Calculated properties

[GGA-PBEsol] Zn2SeTe in P3m1, #156: formation enthalpy = -0.50 eV per atom
[PET-OMat-S (machine-learned potential)] CuAc4HgGe2 in R-3m: formation enthalpy = -0.44 eV per atom
[HSE] sulvanite-type Cu3TaSe4: calculated lowest direct bandgap = 3.029 eV
[r²SCAN] Ba2SbVO6 in I4/mmm, #139: highest spin moment of any atom = 1.830 μ_B
[TPSS] Zr2MoWSi8 in C222: density of states within about 0.4 eV of the Fermi energy = 0.307 states/eV per atom
[GGA-PBE] IrNiSi4 in R-3m, #166: average volume per atom = 14.5 Å^3/atom
[r²SCAN] MoCo2Al in Fm-3m, +3% uniaxial strain along [001], other dimensions held: net spin moment = 0.74 Bohr magnetons per atom
[GGA-PBE] Na2SO in P31m, #157: formation enthalpy = -1.01 eV per atom
[PET-OMAD-S (machine-learned potential)] PbHfO2S in P4/mmm, #123, at 12 GPa: average volume per atom = 15.7 Å^3/atom
[LAK] Sb2AlAs3 in I-4m2: formation enthalpy = 0.08 eV per atom
[LAK] face-centered cubic Pd, -2% equibiaxial strain in (001): density of states within about 0.2 eV of the Fermi energy = 2.118 states/eV per atom, mean Fermi speed = 2.698 10⁵ m/s, strain energy per atom = 3.378 meV atom⁻¹, average in-plane normal stress (+ tensile, − compressive) = -1.714 GPa
[GGA-PBE] B2 WMo in Pm-3m: density of states within about 0.2 eV of the Fermi energy = 0.513 states/eV per atom, mean Fermi speed = 6.434 10⁵ m/s, isotropically averaged Drude plasma energy = 7.599 eV, product of resistivity and electron mean free path, averaged over directions = 7.069 10⁻¹⁶ Ω m²
[GGA-PBEsol] Y2SiWO8 in I-4, #82, under uniaxial strain of +1.5% in the [001] direction, other dimensions fixed: calculated energy band gap = 2.84 eV
[GGA-PBEsol] Mg2CdZnS4 in Pm: hole eff. mass (directional harmonic avg.) = 0.447 m_e, Voigt–Reuss–Hill shear modulus = 20.54 GPa, Young's modulus (Voigt–Reuss–Hill average) = 55.60 GPa
[rVV10] BaPbZr2O6 in Pmm2, #25, +3% uniaxial strain parallel to [001] (remark: doubtful): hole eff. mass (directional harmonic avg.) = 1.652 m_e
[GGA-PBEsol] AuSbSSe in R3m, #160, at 1 GPa: change in cell volume = -2.692 %
[HSE06@PBE] SnGeSSe in Pmc21, #26, -2% equibiaxial strain in (001): calculated lowest direct bandgap = 1.307 eV
[GGA-PBE] ScInGa2O6 in R3, #146, -0.75% equibiaxial strain in (0001): conduction-band effective mass = 0.29 m_e
[PBE+U] RbCo2Ta3O10 in P4/mmm, #123: formation enthalpy = -2.50 eV per atom
[LDA] VSe2, nanosheet, lattice parameters set to VS2 values: density of states within about 0.2 eV of the Fermi energy = 0.746 states/eV per atom
[revTPSS] Ni3Pt in Pm-3m, #221, lattice parameters set to Ni3Fe values (remark: doubtful): mean Fermi speed = 2.621 10⁵ m/s
[GGA-PBEsol] YNbO4 in P21, #4, -0.8% equibiaxial strain in (100): strain energy per atom = 1.491 meV atom⁻¹, average in-plane normal stress (+ tensile, − compressive) = -2.253 GPa
[GGA-PBE] Hf2ZrTaO8 in Pmm2, #25, -1% equibiaxial strain in (001): maximum first-shell Ta–neighbour separation r_max = 2.039 Å, lattice strain Δd/d0 of the (001) planes = 0.501 %
[GGA-PBEsol] SbNbO4 in P21/c, #14, P-1 before relaxation: calculated lowest direct bandgap = 2.091 eV; vs experiment: SbNbO4 (Pna21): band gap = 3.1 eV (powder, diffuse reflectance)
[optB88-vdW] Sc4AlN5 in C2/m, #12: calculated energy band gap = 0.29 eV
[LAK] Hf2TiSiO8 in I-4m2, #119, strained +1.2% in shear between [110] and [001]: calculated energy band gap = 4.18 eV
[r²SCAN+D3(BJ)] 1T-TiSe2 in P-3m1, at 3 GPa: average volume per atom = 20.3 Å^3/atom; vs experiment: TiSe2 (P-3m1) at ambient pressure: volume = 21.80 Å³/atom (diffraction)
[GGA-PBE] D023 MnPd3 in I4/mmm, spins ferromagnetic (remark: doubtful): density of states within about 0.4 eV of the Fermi energy = 0.824 states/eV per atom, near-EF spin polarization = -0.82 %
[GGA-PBE] AuCdSb in F-43m, #216, +1.2% uniaxial strain parallel to [001]: average volume per atom = 24.8 Å^3/atom
[GGA-PBEsol] Cu2SeSO8 in Amm2, #38, -1% equibiaxial strain in (001): highest spin moment of any atom = 0.643 μ_B, strain energy per atom = 1.290 meV atom⁻¹, average in-plane normal stress (+ tensile, − compressive) = -1.466 GPa
[r²SCAN] Na2NI in P-6m2, #187: density of states within about 0.2 eV of the Fermi energy = 0.329 states/eV per atom
[PBE+D3(BJ)] CdO, sheet, -2.4% biaxial strain in its plane: electron affinity (EA) = 3.51 eV